First-principles data

compound; space group; case; method; remark; result; experiment
NiCe2Si3; P-6m2; [11-20] axis strained uniaxially by +3%; DFT (PBEsol); -; "unit-cell edge length c 7.834 angstrom; D_calc 6.268 g/cm3; average nearest-neighbor distance 2.527 angstrom; shortest Ce–X distance (X in the first shell) 2.924 angstrom; maximum distance from Ce to its first-shell neighbors 3.129 angstrom; mean transverse strain ε_trans -0.940 %"; -
Cd2MgSeTe2; P3m1; -; DFT (PBEsol); -; electron effective mass 0.09 m0; -
L12 InAg3; -; +3% [001] uniaxial strain, lateral dimensions fixed; DFT (PBE); -; "mean carrier speed at the Fermi energy 11.60 10⁵ m/s; stress along the uniaxial loading direction (positive for tension) 1.789 GPa"; -
MgZnO2; Cm; -3% uniaxial strain along [100]; PBE0; -; theoretical energy band gap 4.34 eV; MgZnO2 (alloy, P63mc): band gap 4.5 eV (film)
ordered Hg0.5Zn0.5Se; P3m1; P3m1 ordering, 12% unlike pairs; PET-MAD-S 1.6 (machine-learned potential); -; volume 26.1 Å³/atom; -
InAgCs2Cl6 double perovskite; Fm-3m; at p = 0.5 GPa; DFT (LDA); -; theoretical direct gap E_g,dir 0.629 eV; -
SnCdO3; Pnma; -; DFT (LDA); doubtful: it includes the strain energy of another functional's geometry; total energy with respect to the Cm structure -108.1 meV atom⁻¹; -
Co2Mn2ZrCa; Imm2; +1% biaxial strain parallel to (001); DFT (PBEsol); -; "maximum distance from Zr to its first-shell neighbors 3.091 angstrom; strain perpendicular to the (001) plane -1.069 %"; -
AlTaTiC; P-3m1; -; DFT (PBEsol); -; D(E) averaged from about 0.2 eV below to about 0.2 eV above E_F 0.273 states/eV per atom; -
Sn5CdMg2O8; Pm; -; HSE06@PBE; -; theoretical energy band gap 0.82 eV; -
WMo2; P-3m1; +2.4% biaxial strain in the (0001) plane; DFT (PBEsol); -; volume 15.9 Å³/atom; -
GaAlN2; Pmc21; -2% uniaxial strain along [010]; DFT (PBEsol); -; electron effective mass 0.25 m0; -
AlGa2NAs2; I-4m2; -; DFT (PBE); -; ΔH_f -0.18 eV/atom; -
InAg2Sb; P4/mmm; -; DFT (PBEsol); -; "D(E) averaged from about 0.2 eV below to about 0.2 eV above E_F 0.365 states/eV per atom; mean carrier speed at the Fermi energy 9.467 10⁵ m/s"; -
lonsdaleite Ge; -; at p = 4.5 GPa; hybrid DFT (HSE06); -; theoretical energy band gap 0.49 eV; -
Al6Ni5Pd; C2/m; -0.75% biaxial strain parallel to (010); SCAN; -; D(E) averaged from about 0.4 eV below to about 0.4 eV above E_F 0.395 states/eV per atom; -